{"compound": "Sr₂Y₂O₅", "space_group": "P4/mmm", "method": "HISS", "conduction-band effective mass [m_0]": 0.40}
{"compound": "Ba₅N₄", "space_group": "Cmce", "method": "SevenNet-0+D3(BJ) (machine-learned potential)", "remark": "doubtful: it relaxed to a cell whose proportions differ from the given one's by over 8%", "modulus of rigidity (Hill average) [GPa]": 11.71, "E_Hill [GPa]": 31.03, "Poisson's ratio (Voigt–Reuss–Hill average)": 0.325, "speed of sound (longitudinal, polycrystalline) [km/s]": 2.784, "v_t (polycrystal) [km/s]": 1.417, "elastic-constant Debye temperature T_D [K]": 165.0}
{"compound": "Sr₂FeAsO₆", "space_group": "I4/m", "system": "spins ferromagnetic", "method": "PBEsol+SOC", "maximum site-projected spin moment [μ_B]": 3.906, "largest absolute orbital contribution to an atom's magnetic moment [μ_B]": 0.020}
{"compound": "CsLaPbF₆", "space_group": "P31c", "system": "P3 order with 100% unlike pairs", "method": "r2SCAN meta-GGA", "conduction-band effective mass [m_0]": 2.51}
{"compound": "BaSeF₆", "space_group": "C2", "method": "HSE06+BSE", "exciton binding energy (lowest direct state) [eV]": 1.744, "E_opt (first bright exciton) [eV]": 4.090, "strong-absorption onset (α = 10 μm⁻¹) [eV]": 3.981, "reflectance R at λ = 589 nm [%]": 8.420, "index of refraction n for 589 nm light": 1.818}
{"compound": "LuSc3O6", "space_group": "R-3", "method": "MACE-MPA-0 (machine-learned potential)", "remark": "without LO-TO splitting", "highest phonon wavenumber at q = 0 (without LO–TO splitting) [cm-1]": 605}
{"compound": "CaTiP₂O₈", "space_group": "C2/m", "system": "+3.6% biaxial strain in the (100) plane", "method": "WC", "calculated band-gap energy [eV]": 2.32}
{"compound": "RbLiWO₄", "space_group": "P31c", "method": "PET-MAD-S 1.6 (machine-learned potential)", "volume [Å³/atom]": 18.0}
{"compound": "Ru₂BiO₆", "space_group": "P3̄1m", "system": "+3% biaxial strain in the (0001) plane", "method": "DFT-LDA", "remark": "doubtful: the average over energy may be far from the value at the Fermi level itself, and can even change the other way", "DOS within ~0.2 eV of E_F [states/eV per atom]": 0.751}
{"compound": "Co₅Ni₃Pt₂", "space_group": "Amm2", "method": "HSEsol", "remark": "doubtful: the cells may be in different spin or electronic states, so their differences needn't come from the stated change", "magnetic moment [μ_B/atom]": 1.33}
{"compound": "Ag₆Au₂In", "space_group": "Immm", "system": "on the lattice of Cu2Ag6In", "method": "SOGGA", "DOS within ~0.2 eV of E_F [states/eV per atom]": 0.282}
{"compound": "MgPd₂Ag", "space_group": "P4/mmm", "method": "optB88-vdW", "DOS within ~0.2 eV of E_F [states/eV per atom]": 0.264, "avg. Fermi velocity v_F [10⁵ m/s]": 7.805, "modulus of rigidity (Hill average) [GPa]": 37.62, "E_Hill [GPa]": 101.6, "elastic modulus C11 [GPa]": 157.9, "elastic modulus C12 [GPa]": 71.43}
{"compound": "AgAlO2", "space_group": "P63/mmc", "system": "+1.2% biaxial strain in the (11-20) plane", "method": "DFT-LDA", "volume [Å³/atom]": 10.9, "observed": "unstrained AgAlO2 (P63/mmc): volume = 11.09 Å³/atom (diffraction)"}
{"compound": "V2Ir", "space_group": "I4/mmm", "method": "HSE06 hybrid DFT", "bulk elastic modulus [GPa]": 279}
{"compound": "Cd₂Hf₃O₈", "space_group": "C2/m", "method": "PET-OMat-S (machine-learned potential)", "bulk elastic modulus [GPa]": 115}
{"compound": "OsRuRh8", "space_group": "P2/m", "method": "r2SCAN meta-GGA", "shortest Os–neighbor distance in the first coordination shell [Å]": 2.661, "largest Os–ligand distance in the first coordination shell [Å]": 2.685}
{"compound": "MnAl₂PbO₆", "space_group": "R3", "method": "GGA-PBEsol", "remark": "not the ground state", "modulus of rigidity (Hill average) [GPa]": 83.30, "E_Hill [GPa]": 216.0, "elastic modulus C11 [GPa]": 333.7, "elastic modulus C12 [GPa]": 131.7, "elastic modulus C13 [GPa]": 96.97, "elastic modulus C33 [GPa]": 282.9}
{"compound": "GaAlO₃", "space_group": "Cmc2₁", "method": "r²SCAN+D3(BJ)", "crystal density [g cm⁻³]": 4.915, "mean nearest-neighbour distance [Å]": 1.831, "cell parameter a [Å]": 2.978, "unit-cell parameter b [Å]": 13.80, "lattice parameter c [Å]": 4.757, "average distance from the O site to its first coordination shell [Å]": 1.907}
{"compound": "CdTa2Mo", "space_group": "P4/mmm", "method": "GGA-PBEsol", "remark": "doubtful", "DOS within ~0.2 eV of E_F [states/eV per atom]": 0.366, "avg. Fermi velocity v_F [10⁵ m/s]": 3.253}
{"compound": "beta-PbO", "space_group": "Pbcm", "system": "at 2 GPa", "method": "HSEsol", "calculated band-gap energy [eV]": 2.86, "observed": "PbO (β-PbO massicot, orthorhombic, Pbcm) at ambient pressure: band gap = 2.7 eV"}
{"compound": "TiMoRu₂", "space_group": "P4/mmm", "method": "r2SCAN meta-GGA", "E_form [eV per atom]": -0.31}
{"compound": "MnRh₅Ga₆", "space_group": "Immm", "system": "on the lattice of MnCo5Ga6", "method": "HSE06 hybrid DFT", "calculated band-gap energy [eV]": 0.00}
{"compound": "Hg7O3Cl2", "space_group": "Pbcm", "system": "+2% biaxial strain in the (001) plane", "method": "r2SCAN meta-GGA", "calculated band-gap energy [eV]": 1.19}
{"compound": "Ga3AlAs3Sb", "space_group": "R3m", "system": "+2.4% biaxial strain in the (0001) plane", "method": "r2SCAN meta-GGA", "energy difference ΔE with respect to the unstrained lattice [meV atom⁻¹]": 12.56, "half-trace of the in-plane stress tensor (compression negative) [GPa]": 3.372}